Computed values

yttrium niobate [P-4m2, tetragonal], 5 GPa; HSE06@PBE; calculated band gap 3.79 eV [measured: YNbO4 (monoclinic fergusonite, C2/c) at ambient pressure: band gap 4.55 eV (powder, UV-vis diffuse reflectance)]
Ta2Mo2O11 [R-3m, rhombohedral]; PBE+D3(BJ); lattice constant a 5.672 Å; lattice constant c 25.36 Å; density 5.145 g/cm³; mean distance to the nearest neighbour 1.812 Å; shortest distance from O to its first shell of neighbours 1.709 Å; longest distance from O to its first shell of neighbours 1.917 Å [measured: a = 5.627, c = 25.142 Å (single crystal, X-ray diffraction)]